Re on the Si site in ditantalum silicide (I4/mcm, #140) (1 out of 8) was studied in r2SCAN+SOC, where its average DOS within approximately ±0.4 eV of the Fermi level equals 0.565 states/eV per atom.

MnC4N6 (P42/mnm) was studied in DFT-HSE06 (remark: not the ground state), where its calculated maximum bandgap in the neighbourhood of the Fermi energy equals 4.793 eV, its calculated HOMO-LUMO gap equals 4.793 eV and its largest single-site spin moment (m$_{max}$) equals 4.439 μ_B. In experiments on MnC4N6 (Pnnm), the ordered moment is 4.61 μB (for Mn, neutron powder diffraction).

A (001) slab of Nb$_2$O$_6$Ta (P4$_2$/mnm, #136) (thickness t = 8.7 Å) was studied in optB88-vdW, where its work function φ equals 3.47 eV.

Within DFT (LDA), a neutral S vacancy in Y8GeAs4S3 (R-3m) (32-atom cell, from the pure elements) (remark: doubtful: it includes the strain energy of another functional's geometry) is found to have a defect formation energy of 5.16 eV.

Within DFT-r2SCAN, the (100) surface of Sc2SbSe (Pnma) (10.2 Å film) is found to have a surface energy γ of 1.24 J/m².

A (100) slab of Ni$_2$SbSn (Pbcm, #57) (thickness t = 7.9 Å) was studied in mBEEF (remark: doubtful: it includes the strain energy of another functional's geometry), where its surface energy γ equals 1.31 J/m².

Within HISS, a (11$\bar{2}$0) slab of Co$_2$Cu$_4$NiPt (P3m1, #156) (thickness t = 6.4 Å) is found to have an average DOS within approximately ±0.2 eV of the Fermi level of 0.280 states/eV per atom, a spin polarization ratio near the Fermi energy of -7.41 % and a largest single-site spin moment (m$_{max}$) of 2.017 μ_B.

Within DFT-r2SCAN, AlLuSi (Cmcm, #63) is found to have a lattice parameter along the a axis of 3.947 angstrom, a b lattice parameter of 9.999 angstrom, a c-axis lattice parameter of 5.578 angstrom, a density ρ of 6.941 g cm⁻³, an average nearest-neighbor distance of 2.693 angstrom and a separation of the closest pair of atoms of 2.623 angstrom. Experiment gives it a = 3.961, b = 10.047, c = 5.61 Å (295 K, XRD, on the paper's own axes).

Within DFT-PBEsol, a (0001) slab of bismuth sulfide (R$\bar{3}$c, #167) (thickness t = 6.2 Å) is found to have an EA of 3.76 eV.

A (001) slab of niobium (Cccm, #66) (thickness t = 7.2 Å) was studied in DFT-HSE06, where its calculated VBM–CBM gap equals 0.00 eV. When bulk Nb (phase not stated) is measured, the band gap is 0 eV (a metal, no gap).

Within DFT-r2SCAN, Zn substituting for Al in Pt4Pd3Al (C2/m) (1 in 4) is found to have an average DOS within approximately ±0.4 eV of the Fermi level of 0.949 states/eV per atom.

Within DFT-PBEsol, a (10$\bar{1}$0) slab of MgSb$_2$Zr (P$\bar{3}$m1, #164) (thickness t = 7.1 Å) is found to have a work function φ of 4.62 eV.

Within DFT-PBEsol, InSb$_2$Se (P$\bar{1}$, #2) is found to have a cell volume per atom of 30.7 Å3/atom.

Within r2SCAN+rVV10, a (11$\bar{2}$0) slab of Al$_4$Cu$_2$Ti (R3m, #160) (thickness t = 7.0 Å) is found to have an average DOS within approximately ±0.2 eV of the Fermi level of 0.517 states/eV per atom.

A neutral V vacancy (next to 2 Ti) in TiV5Sn2 (P-4m2) (32-atom cell, from the pure elements) was studied in DFT-r2SCAN, where its defect formation energy equals 1.13 eV.

NbSn2S6 (C2/m) was studied in r2SCAN+rVV10, where its average DOS within approximately ±0.2 eV of the Fermi level equals 0.218 states/eV per atom.

Within WC, Sn on the Al site in Al$_2$Co (P4/mmm, #123) (1 out of 16) is found to have an average DOS within approximately ±0.4 eV of the Fermi level of 0.475 states/eV per atom.

A (010) slab of C$_2$Hf$_2$Ti (C2/m, #12) (thickness t = 9.2 Å) was studied in PET-OMat-S (machine-learned potential), where its surface energy γ equals 1.65 J/m².

Within DFT (LDA), a neutral As interstitial in In2Al3PAs4 (I-4m2) (30-atom cell) is found to have a calculated maximum bandgap in the neighbourhood of the Fermi energy of 0.246 eV and a calculated HOMO-LUMO gap of 0.000 eV.

A (110) slab of ordered Ge$_{0.25}$Si$_{0.75}$ (I$\bar{4}$2d, #122) (3.9 Å thick hydrogen-passivated film) was studied in DFT-PBEsol, where its IP equals 5.02 eV.

Within r2SCAN+rVV10, a neutral missing N atom (next to 6 Ti) in CrN$_4$NbTi$_2$ (R3m, #160) (32-site supercell, all Δμ = 0 relative to the elemental phases) (remark: doubtful: it includes the strain energy of another functional's geometry) is found to have a defect formation energy of 3.12 eV.

Within HISS, ZrTiCSe (P63mc) is found to have an average DOS within approximately ±0.4 eV of the Fermi level of 0.204 states/eV per atom.

Within N12, W on the Cr site in CrHf$_2$N$_4$Ti (I$\bar{4}$m2, #119) (1 out of 4) is found to have an average DOS within approximately ±0.4 eV of the Fermi level of 0.466 states/eV per atom, a spin polarization ratio near the Fermi energy of 8.79 % and a largest single-site spin moment (m$_{max}$) of 2.447 μ_B.

Ag$_3$Au$_2$PdSn$_8$ (Pm, #6) was studied in DFT-PBEsol, where its E$_{form}$ equals -0.15 eV/atom.

Al$_2$As$_3$GaIn$_3$Sb$_3$ (P31m, #157) was studied in SevenNet-l3i5 (machine-learned potential), where its E$_{form}$ equals -0.23 eV/atom.

CaPTeY (R3m, #160) was studied in DFT (LDA), where its cell volume per atom equals 25.6 Å3/atom.

AsGa$_3$In$_2$P$_4$ (Cm, #8) was studied in DFT-HSE06, where its E$_{form}$ equals -0.41 eV/atom.

Within DFT-r2SCAN, the (110) surface of AgCu5 (Amm2) (4.4 Å film) is found to have an average DOS within approximately ±0.2 eV of the Fermi level of 0.283 states/eV per atom.

A (100) slab of AuBaNiP (P4/nmm, #129) (thickness t = 5.8 Å) was studied in DFT-HSE06, where its average DOS within approximately ±0.2 eV of the Fermi level equals 0.282 states/eV per atom.

Within DFT-r2SCAN, the (100) surface of HfCuSi2 (P4/nmm) (3.7 Å film) is found to have a surface energy γ of 1.69 J/m².

Within HSE06+D3, a 2D form of aluminum thiophosphate (C2/m, #12) (2 monolayers) is found to have an EA of 3.57 eV.

BaLa$_2$MnS$_5$ (I4/mcm, #140) was studied in DFT-PBEsol (remark: not the ground state), where its largest single-site spin moment (m$_{max}$) equals 3.804 μ_B. As measured, it has an ordered moment of 4.21 μB (for Mn, 7 K, powder neutron diffraction).